DFT results

Fe5Co2 [C2/m, no. 12]
functional: EAM (force field)
average volume per atom: 12 Å³ per atom

cubic perovskite SrTiO3, under uniaxial strain of +1% in the [001] direction
functional: DFT-PBE
remark: doubtful
directionally averaged hole effective mass (harmonic mean): 1.207 m_0

Co [Fm-3m, no. 225], ferromagnetic (001) sheets with alternating magnetization
functional: DFT-PBEsol
average volume per atom: 10 Å³ per atom
experimental value: Co (Fm-3m): volume = 11.13 Å³/atom (diffraction)

Mn3GaN [P4/mmm], on the lattice of Mn3NiN
functional: optB86b-vdW
net magnetization: 0.0 Bohr magnetons per atom